Simulation summary

In$_{3}$Ga$_{2}$PSb$_{4}$ (space group Imm2)
functional: PET-OMAD-S (machine-learned potential)
volume per atom: 30.1 A^3/atom

Zr$_{3}$RuAl$_{3}$Ge$_{2}$ (space group P31m), Ga replacing Ge (Ga$_\text{Ge}$), 1-in-6 replacement
functional: r2SCAN
electronic DOS in a window of about ±0.4 eV centered on the Fermi energy: 0.490 states/eV per atom

SrZn$_{2}$ (space group P6$_{3}$/mmc)
functional: HSE12
electronic DOS in a window of about ±0.4 eV centered on the Fermi energy: 0.397 states/eV per atom

rutile-type palladium(II) fluoride
functional: PBEsol
electronic DOS in a window of about ±0.2 eV centered on the Fermi energy: 0.785 states/eV per atom

Ni$_{2}$Fe$_{2}$CoPd$_{2}$ (space group Pm)
functional: EAM (force field)
isotropic aggregate V$_{S}$: 2.331 km/s
θ$_{D}$^el: 337.1 K

HfTaVC$_{2}$ (space group R3m), neutral Ta on the Hf site (Ta$_\text{Hf}$), 35-site supercell
functional: HSE12
electronic DOS in a window of about ±0.4 eV centered on the Fermi energy: 0.174 states/eV per atom

CrIr$_{2}$Zn (space group P4/mmm), (1 1 0) slab, slab thickness = 7.7 Å
functional: vdW-DF-cx
remark: doubtful: it includes the strain energy of another functional's geometry
surface energy σ: 3.19 J/m²

La2Pd6B (space group P-3m1), (0001) surface, 15.9 Å film
functional: SevenNet-0 (machine-learned potential)
surface energy σ: 0.63 J/m²

HfSSe (space group C2/c)
functional: rev-vdW-DF2
volume per atom: 23.5 A^3/atom

SrCuMnTe$_{3}$ (space group P2$_{1}$/m), (0 1 0) slab, slab thickness = 8.3 Å
functional: r2SCAN+rVV10
remark: doubtful: it includes the strain energy of another functional's geometry
surface energy σ: 0.52 J/m²

ordered Hf$_{0.5}$Zr$_{0.5}$N (space group Pmmn)
functional: PBEsol
volume per atom: 11.6 A^3/atom

Mg$_{5}$ZnGeO$_{8}$ (space group Immm)
functional: PBEsol
static dielectric constant: 10.1

Sr$_{2}$ScTaO$_{6}$ (space group C2/m), Mo replacing Ta (Mo$_\text{Ta}$), 1-in-4 replacement
functional: HSE06
substitutional energy: 4.12 eV

Ba$_{3}$ZrCr$_{2}$O$_{9}$ (space group P-3m1), neutral O vacancy (V$_\text{O}$) (next to 2 Cr), 30-site supercell
functional: HSE06
electronic DOS in a window of about ±0.4 eV centered on the Fermi energy: 0.080 states/eV per atom
spin polarization near the Fermi level: 100 %
M$_{tot}$ per cell: 10 μB
largest on-site spin moment: 2.235 μB

BeO (space group P63/m)
functional: TASK
theoretical E$_{g}$ (direct): 9.194 eV
expt.: BeO (wurtzite, P63mc): band gap 10.6 eV

Fe5PtPdNi3 (space group Amm2), (010) surface, 3.6 Å film
functional: PBEsol+DMFT
largest screened d-shell local moment in the paramagnetic phase: 2.805 μB
maximum equal-time d-shell moment: 2.931 μB